Compound; Space group; Case; Theory; Theoretical direct gap Eg,dir [eV]; experiment
monoclinic Mg3Cd4SeTe6; Cm; +2% biaxial strain parallel to (001), zero out-of-plane strain; DFT-PBEsol; 1.098; -
wurtzite boron phosphide; -; -; GW (G0W0 from LDA); 3.623; BP (F-43m): smallest direct gap 4.25 eV (film, photo- and electroreflectance)
WPCl; -; sheet, +2% biaxial strain in its plane; HSE06@PBE; 1.445; -
monoclinic Ba4ZrSnO8; C2/m; -; WC; 3.236; -
defect chalcopyrite HgGa2S4; I-4; -; DFT-PBE; 1.572; smallest direct gap 2.84 eV (thiogallate, 300 K, optical)
monoclinic WMo3S3Te5; Cm; -; rVV10; 0.699; -
monoclinic AlB4N5; Cm; -; mBJ; 4.229; -
orthorhombic silica; Ima2; (001) biaxial strain, ε = +1%; HSEsol; 7.577; unstrained SiO2 (P42/mnm): optical gap 8.75 eV (single crystal, 290 K, optical absorption threshold)